Computed values

Formula & Symmetry & System & Theory & Result & measured \\
\hline
monoclinic zirconium oxide ZrO₂ & C2/m & - & SevenNet-0+D3(BJ) (machine-learned potential) & volume 15 Å³ per atom & ZrO2 (P21/c): volume = 11.88 Å³/atom (diffraction) \\
Co4NiSi10 & I4/mmm & Mn substituting for Co (site 1 of 2), 12.5% Mn & v2-sregTM & electronic DOS in a window of about ±0.4 eV centered on the Fermi energy 0.333 states/eV per atom; spin polarization near the Fermi level -13.10 % & - \\
TaMo3C2N2 & P-6m2 & (11-20) surface, 7.2 Å film & vdW-DF-cx & workfunction 4.2 eV & - \\
MnPd4Cu2Ni2 & Imm2 & - & GGA-PBEsol & maximum local spin moment 3.470 Bohr magnetons; alloy formation enthalpy from the I4/mmm parent compounds MnPd₄Cu₄ and MnPd₄Ni₄ 10.59 meV per atom & - \\